Calculated properties

Formula & Symmetry & System & Theory & Remark & Result & observed \\
\hline
Mo$_2$O$_2$ICl$_7$ & P1, #1 & -1.5% (100) biaxial strain & TPSSh & - & calculated band gap 1.16 eV & - \\
InPS$_3$Se & P1, #1 & - & mTASK & doubtful & mean electron effective mass 0.85 m_e & - \\
ScCuS$_2$O$_8$ & C2/m, #12 & - & DFT (PBEsol) & doubtful: two programs disagree under PBEsol & mean electron effective mass 2.03 m_e & - \\
Sc$_2$CI$_2$ & P$\bar{3}$m1, #164 & - & vdW-DF3-opt1 & - & volume 22.5 Å³/atom & - \\
BeZn$_4$Se$_4$Te & R3m, #160 & - & r2SCAN meta-GGA & - & calculated smallest direct gap 1.774 eV & - \\
CoCuO4 & I41md & at 16 GPa & DFT-LDA & - & density of states within about 0.4 eV of the Fermi level 0.754 states/eV per atom; spin polarisation near the Fermi level -3.09 %; largest spin moment on one atom 0.744 μB & - \\
VIr$_4$Fe$_3$ intermetallic & I4/mmm, #139 & - & DFT (PBEsol) & not the ground state; doubtful: it relaxed to a cell whose proportions differ from the given one's by over 8% & density of states within about 0.2 eV of the Fermi level 1.019 states/eV per atom; spin polarisation near the Fermi level -0.37 %; shear modulus (Hill average) 167.7 GPa; Young's modulus (Hill average) 414.7 GPa; elastic constant C11 405.3 GPa; elastic constant C12 171.6 GPa & - \\
Ce3ZnN & P4/mmm & on the lattice of La3ZnN & DFT (PBEsol) & - & density of states within about 0.2 eV of the Fermi level 3.290 states/eV per atom; spin polarisation near the Fermi level 28.05 %; shear modulus (Hill average) 25.08 GPa; Young's modulus (Hill average) 59.90 GPa; elastic constant C11 68.61 GPa; elastic constant C12 12.04 GPa & - \\
calcium magnesium selenide (CaMg$_5$Se$_6$) & C2/m, #12 & (100) biaxial strain, ε$_∥$ = +1.6%, ε$_⊥$ = 0 & r2SCAN meta-GGA & - & hole mass (harmonic mean over directions) 0.435 m_e; energy relative to the unstrained cell 5.019 meV/atom; mean in-plane stress, positive in tension 2.326 GPa & - \\
CoGaB2O6 & R-3 & no spin & CAM-B3LYP & - & calculated band gap 7.66 eV & - \\
Pd$_4$AgGa intermetallic & Cmmm, #65 & - & MACE-MPA-0 (machine-learned potential) & - & bulk modulus 143 GPa & - \\
TaAsP & P2/c & - & PET-MAD-S 1.6 (machine-learned potential) & without LO-TO splitting & highest zone-center phonon frequency 387 cm-1 & - \\
C$_{14}$H$_8$ClNO$_2$ & P2$_1$2$_1$2$_1$, #19 & pressure: 3 GPa & MACE-MPA-0+D3(BJ) (machine-learned potential) & doubtful: it relaxed to a cell whose proportions differ from the given one's by over 8% & volume 9.6 Å³/atom & C14H8ClNO2 (P212121) at ambient pressure: volume 10.99 Å³/atom (294 K, diffraction) \\
SnGeO$_3$ & P2$_1$/m, #11 & - & r2SCAN+D3(BJ) & doubtful: it relaxed to a cell whose proportions differ from the given one's by over 8% & volume 13.6 Å³/atom & - \\
HgScAlSe2Te2 & C2 & on the lattice of HgAlGaSe2Te2 & HSE06 hybrid DFT & - & mean distance to the nearest neighbour 2.526 Å; mean distance from the Sc site to its 4 nearest neighbours 2.670 Å & - \\
aluminum selenide (AlSe$_2$) & P6$_3$/mmc, #194 & - & SevenNet-0 (machine-learned potential) & doubtful: it includes the strain energy of another functional's geometry & energy relative to the P1 structure 90.57 meV/atom & - \\
NbAuGa intermetallic & P6$_3$/mmc, #194 & - & PET-MAD-S 1.6 (machine-learned potential) & - & formation energy -0.22 eV/atom & - \\
Ag3Zn & Pm-3m & on the lattice of Ag3Hg & DFT-LDA & - & density of states within about 0.2 eV of the Fermi level 0.280 states/eV per atom; mean Fermi velocity 11.52 10⁵ m/s & - \\
FeCoPt$_4$Ni$_4$ intermetallic & P4mm, #99 & - & HSE12s & - & volume 13.7 Å³/atom & - \\
Fe$_6$SiN$_2$ & P$\bar{3}$1m, #162 & pressure: 15 GPa & SOGGA & - & net magnetic moment 0.83 μB/atom & - \\
MgAg2SnTe4 & C2 & - & PBEsol+D3(BJ) & - & calculated band gap 0.23 eV & - \\
BaSrSTe & R3m, #160 & - & r2SCAN meta-GGA & - & elastic Debye temperature 230.1 K & - \\
Lu$_4$FeMg$_3$ intermetallic & P4/mmm, #123 & - & DFT (PBEsol) & - & bulk modulus 55 GPa & - \\
YNiPb$_2$ intermetallic & Cmcm, #63 & - & DFT (PBEsol) & - & formation energy -0.21 eV/atom & - \\